Calculated properties

Our DFT code (PBE, 216 sites) predicts that NV⁻ in diamond (ε = (+1.5, +1.5, +1.5)%) has a zero-field splitting D of 2081 MHz and a dipolar coupling b of ¹³C at C1 of 26.4 MHz.
HSE (33% exact exchange) defect energies in mass action gives phosphorus-doped ZnTe with a dopant concentration of 10^17.4 cm⁻³, annealed at 400 °C after growth at 1000 °C, an anion share of 0.43 and a hydrogen partial pressure of 10^0 bar (remark: in holes, at the solubility limit) a log10 of the doping limit per cm³ of 19.38.
r2SCAN meta-GGA gives Zr₂Rh₂In in P4/mbm a formation energy of -0.79 eV/atom.
r2SCAN meta-GGA predicts that the (1 1 0) facet of B2 YIn in Pm3̄m has a work function of 3.67 eV.
HSE06 hybrid DFT gives YCuCl₄ in I4₁/a a calculated band gap of 3.90 eV.
DFT (PBEsol) gives Pt/Co2/Ag3 a strain energy of magnet and cap of 1.80 J/m².
Our DFT code (PBEsol) gives GaN: GaN with 2 N and 2 H added, in charge state +2, structure bc6ea7 an energy from the start of -3.63 eV.
r2SCAN meta-GGA predicts that Nb₂TcRhAs₂ in Pmn2₁ has a formation energy of -0.58 eV/atom.
DFT (PBE) predicts that Nb₂CN in R3̄m has a formation energy of -0.80 eV/atom.
r2SCAN meta-GGA predicts that the (0001) surface of MgMoN2 in P63/mmc (remark: may be polar) has a surface energy of 3.79 J/m2.
r2SCAN meta-GGA predicts that ordered Na₀.₅Li₀.₅F in R3̄m has a magnetic moment of 0.00 μB/atom.
r2SCAN+rVV10 predicts that bismuth oxytelluride (Bi₂O₂Te) in I4/mmm has a volume of 20.0 Å³/atom.
r2SCAN+rVV10 predicts that CsBa₂Br₅ in P2₁/c has a formation energy of -2.44 eV/atom.
r2SCAN meta-GGA predicts that the (1 0 5) facet of Mg₂Pt in I4/mmm has a surface energy of 0.94 J/m2.
r2SCAN+U predicts that dipotassium hexafluoronickelate (K₂NiF₆) in Fm3̄m has a volume of 14.4 Å³/atom.
r2SCAN+rVV10 predicts that the (111) surface of Th4B in Pm-3m has a work function of 3.43 eV.
r2SCAN meta-GGA predicts that calcium metaantimonate (CaSb₂O₆) in R3 (spin-unpolarized) has a volume of 14.5 Å³/atom. Experiment gives CaSb2O6 (P-31m) a volume of 13.27 Å³/atom (294 K, diffraction).
r2SCAN meta-GGA gives HfIrPt in Pnma a magnetic moment of 0.00 μB/atom.
r2SCAN+rVV10 predicts that Ag3PaTe4 in P-43m has a density of 6.45 g/cm³, an energy above competing phases of 192 meV/atom and a cohesive energy of 3.59 eV/atom.
VASP (HSE06 single points, Freysoldt) predicts that three-coordinate oxygen vacancy neighboring tantalum and aluminum in HfO₂ at a relative chemical potential Δμ(O) of −3 eV (remark: Fermi level 2 eV below the conduction edge) has a formation energy of 3.92 eV.
r2SCAN+rVV10 predicts that InGeI₃ in Pna2₁ has a volume of 37.1 Å³/atom.
r2SCAN meta-GGA gives TbCoGa₅ in P4/mmm a formation energy of -0.46 eV/atom.
r2SCAN+rVV10 predicts that NaLiPtSb in F4̄3m has a volume of 17.3 Å³/atom.
r2SCAN meta-GGA predicts that BTON (BaTaO₂N) in P4/mmm has an electronic permittivity by r2SCAN of 8.11.
r2SCAN meta-GGA gives the (111) surface of SmMg2Si2 in P4/mmm a work function of 3.86 eV.
r2SCAN+rVV10 predicts that digallium trisulfide (Ga₂S₃) in Cmc2₁ has a volume of 20.0 Å³/atom. In the lab, Ga2S3 (Cc) shows a volume of 21.34 Å³/atom (294 K, diffraction).
r2SCAN+rVV10 predicts that the (1 0 3) facet of ThCr2Si2-type LuIr₂Si₂ has a work function of 4.57 eV.
r2SCAN+rVV10 gives Hf₂Ge₃Se in Cmcm a magnetic moment of 0.00 μB/atom.
DFT (PBE) gives the (1 1 0) facet of thallium monoselenide (TlSe) in Fm3̄m a work function of 4.61 eV.
r2SCAN meta-GGA gives CaLu₂CF₄ in R3̄m a mean surface energy of the equilibrium shape of 0.58 J/m², a share of the equilibrium shape on its main form of face of 52 %, a flatness of the equilibrium shape of 2.38, an elongation of the equilibrium shape of 1, a sphericity of the equilibrium shape of 0.75 and a formation energy of a 5 nm particle of -3.160 eV per atom.
r2SCAN+U, scaled to measurement gives CaMg₂F₆ in P3̄1m (ion: Mn2+, site: Ca) an energy of Mn²⁺'s emission from r2SCAN+U of 2.42 eV.
HSE06 hybrid DFT gives K2NiF4-type Rb2ZnF4 in I4/mmm a calculated least direct gap of 7.95 eV.